Calculated properties

## Ca6HfSe6S2 (space group I4/mmm)
DFT-HSE06 results
calculated electronic band gap: 2.86 eV

## ordered ScSe₀.₂₅S₀.₇₅ (space group Pm3̄m)
DFT-r2SCAN results
cell length a: 5.284 Å

## SrMg₂PtGe (1 0 0) surface (space group I4mm), 6.6 Å film
SG4 results
calculated electronic band gap: 0.00 eV

## InSn₃Se₄ (1 1 0) surface (space group P4/mmm), 8.9 Å film
DFT-HSE06 results
remark: doubtful: it includes the strain energy of another functional's geometry
surface energy γ: 0.21 J/m^2

## Cs₂NaVI₆ (space group P3̄m1), neutral Naᵢ, 30-atom cell
HISS results
net spin magnetisation per cell: 7 μ_B
maximum spin magnetic moment on a single atom: 2.800 μ_B

## La₅Y₃Sb₈ (space group R3̄m), Hf_Y, 1 in 6
DFT-PBEsol results
energy of substitution: 1.44 eV

## Ba₂BiTaO₆ (space group R3̄)
DFT (LDA) results
calculated max. energy gap near E_F: 2.429 eV
calculated energy of the lowest unoccupied state relative to the highest occupied state: 2.429 eV
expt.: Ba2BiTaO6 (R-3): band gap = 3.2 eV (film, 40 nm, optical absorption)

## full-Heusler VCo₂Ga, Ir_Co, 25% Ir
OFR2 results
remark: doubtful: the average over energy may be far from the value at the Fermi level itself, and can even change the other way
DOS spin polarization near E_F: 81.06 %

## TaNbN2 (space group P-62m), (10-10) surface, 14.6 Å film
DFT-r2SCAN results
work function φ: 4.37 eV

## La₈AsTe₄S₃ (space group R3̄m)
DFT-HSE06 results
density of electronic states g(E) within roughly 0.4 eV on either side of the Fermi level: 0.337 states/eV per atom

## InAl3Sb4 (space group R3m), (11-20) surface, 11.1 Å film
N12 results
electron affinity χ: 3.83 eV

## Fe₄PtNi₃ (space group P4/mmm), neutral Ni_Fe, 32-atom cell, from the pure elements
DFT-PBEsol results
defect formation energy: 0.00 eV

## Sc₈As₃SeS₄ (space group R3̄m), Te_S (site 1 of 2), 1 in 8
PET-MAD-S 1.6 (machine-learned potential) results
energy of substitution: 2.23 eV

## Ag₈Sn₃ (1 0 0) surface (space group C2/m), 13.6 Å film
DFT-PBEsol results
work function φ: 4.31 eV

## Hf₂Sn (space group I4/mcm), As_Sn, 1 in 8
DFT-PBEsol results
density of electronic states g(E) within roughly 0.4 eV on either side of the Fermi level: 0.443 states/eV per atom

## Mn₃Fe₈Si₅ (space group Pm3̄m), Ge_Si (site 3 of 3), 20% Ge
MS-PBEl results
density of electronic states g(E) within roughly 0.4 eV on either side of the Fermi level: 0.522 states/eV per atom
DOS spin polarization near E_F: 96.71 %
net spin magnetisation per cell: 9.001 μ_B
maximum spin magnetic moment on a single atom: 2.841 μ_B

## NbMoSn₂S₈ (space group Pmm2), Ga_Sn (site 2 of 2), 1 in 4
r²SCAN+SOC results
density of electronic states g(E) within roughly 0.4 eV on either side of the Fermi level: 0.496 states/eV per atom

## La₄Ni₃Sb₈ (space group Fmm2), Pb_Sb (site 3 of 3), 1 in 16
TASK results
density of electronic states g(E) within roughly 0.4 eV on either side of the Fermi level: 0.493 states/eV per atom

## FeAlGe (space group I4mm), Sn_Ge, 1 in 9
DFT-PBEsol results
density of electronic states g(E) within roughly 0.4 eV on either side of the Fermi level: 0.327 states/eV per atom
DOS spin polarization near E_F: 18.14 %
net spin magnetisation per cell: 8.921 μ_B
maximum spin magnetic moment on a single atom: 1.142 μ_B

## Fe₃Co₂Ni₇ (space group Pm), Ag_Ni (site 3 of 4), 1 in 14
DFT-PBEsol results
cell length a: 4.985 Å
b: 3.501 Å
lattice parameter c: 7.855 Å
mean distance between the dopant and its 12 nearest neighbours: 2.551 Å
ΔV_atom/V_atom: 2.596 %

## Pb₂Sn₂Se₃Te (space group Amm2)
r²SCAN+rVV10+SOC results
volume: 28.7 Å^3/atom

## Ca₂AgAuPb₄ (space group P4̄m2)
DFT-PBEsol results
volume: 25.6 Å^3/atom

## ordered Ta₀.₅Nb₀.₅ (space group Fd3̄m), Ti_Nb, 1 in 16
SevenNet-0 (machine-learned potential) results
energy of substitution: 0.06 eV

## BaTlAs (112̄0) surface (space group P3m1), 9.2 Å film
HISS+SOC results
remark: doubtful: it includes the strain energy of another functional's geometry
surface energy γ: 0.44 J/m^2